Computed values

## ordered Hf0.5Ti0.5Ir3 (Fm-3m)
MS-PBEl results
calculated energy gap: 0.00 eV

## intermetallic ZrTi2Mo (P4/mmm)
HSE06 hybrid DFT results
DOS within ~0.2 eV of E_F: 1.184 states/eV per atom
mean Fermi speed: 3.140 10⁵ m/s

## rhombohedral ZIS (R3m)
HSE06+D3 results
remark: without LO-TO splitting
maximum zone-center phonon frequency (no LO-TO splitting): 380 cm-1

## Na3InP2 (Ibam)
HSE06 hybrid DFT results
calculated min. direct gap: 1.525 eV
lab value: Na3InP2 (P21/c): band gap = 1.37 eV (powder, UV-Vis reflectance)

## ordered AlSi0.25Ge0.75P (Cm), -2% biaxial strain in the (001) plane
r2SCAN meta-GGA results
volume: 20.6 Å³ per atom

## SrSiO3 (Pm-3m), at 15 GPa
SG4 results
volume: 9.2 Å³ per atom
lab value: SrSiO3 (C2/c) at ambient pressure: volume = 14.92 Å³/atom (293 K, diffraction)

## GeMg4SSe4 (Cm)
DFT (PBEsol) results
average ε_∞: 10.89
zero-frequency electronic refractive index (directional average): 3.300

## intermetallic WRuIr2 (Amm2)
HSE06 hybrid DFT results
E_form: -0.41 eV atom⁻¹

## intermetallic Mg5PdIn (P4/mmm)
DFT (PBEsol) results
bulk modulus B_0: 53 GPa

## intermetallic FeCo4Mn (P6/mmm)
DFT (PBEsol) results
remark: doubtful
net magnetic moment μ: 0.65 μB per atom

## BiCsLi4RbSb (Pmm2), at 8 GPa
r2SCAN meta-GGA results
volume: 24.0 Å³ per atom

## AgTaSe3 (Cmcm), on the lattice of AgTaS3
HSE06 hybrid DFT results
DOS within ~0.2 eV of E_F: 0.050 states/eV per atom

## ordered Cu2ZrSe1.5S1.5 (Cm), -3% biaxial strain in the (001) plane
DFT (PBEsol) results
wavenumber of the lowest-lying optical phonon at the Brillouin zone centre (negative if imaginary): 48.34 cm-1

## chromium cadmium indium fluoride CrCdInF6 (P312)
HSE06 hybrid DFT results
remark: without LO-TO splitting
maximum zone-center phonon frequency (no LO-TO splitting): 510 cm-1

## titanium ruthenium carbide TiRu3C (Pm-3m)
optB86b-vdW results
remark: without LO-TO splitting
maximum zone-center phonon frequency (no LO-TO splitting): 592 cm-1

## ordered Zr0.5Ti0.5Zn2 (F-43m), +2.25% biaxial strain in the (001) plane
DFT (PBEsol) results
net magnetic moment μ: 0.34 μB per atom

## intermetallic Ag2InAuSn2 (P-4m2)
BLYP results
DOS within ~0.2 eV of E_F: 0.447 states/eV per atom

## BeCd3SeTe3 (Amm2)
MACE-MPA-0 (machine-learned potential) results
Debye temperature derived from elastic moduli: 181.2 K

## AsMgMn2N (Cmcm)
HSE06 hybrid DFT results
remark: doubtful: a missing or small moment may come from starting with too little spin, or none
volume: 11.8 Å³ per atom

## bixbyite aluminum oxide (Ia-3)
r2SCAN meta-GGA results
ρ_calc: 3.861 g/cc
mean nearest-neighbour (NN) spacing: 1.857 Å
unit-cell edge length a: 8.886 Å
average nearest-neighbor distance at the 6-coordinate Al site: 1.916 Å
lab value: Al2O3 (phase not stated): density = 4 g/cm³ (fibre)

## ordered Zr1.5Ti1.5Te2 (Amm2), +2% uniaxial strain along [100], other dimensions held
rVV10 results
remark: doubtful
DOS within ~0.2 eV of E_F: 0.672 states/eV per atom

## ordered Hf0.75Ti0.25O2 (C2/m)
DFT (PBEsol) results
remark: doubtful: two programs disagree under PBEsol
directionally averaged lattice thermal conductivity κ_L at 300 K: 6.499 W m⁻¹ K⁻¹
orientation-averaged phonon thermal conductivity at 300 K for isotopically pure material: 6.513 W m⁻¹ K⁻¹

## AlCdNO (Pmc2_1)
r2SCAN meta-GGA results
total (electronic + ionic) dielectric constant: 9.7

## lithium lead nitride LiPbN (P6_3mc)
r2SCAN meta-GGA results
calculated energy gap: 1.35 eV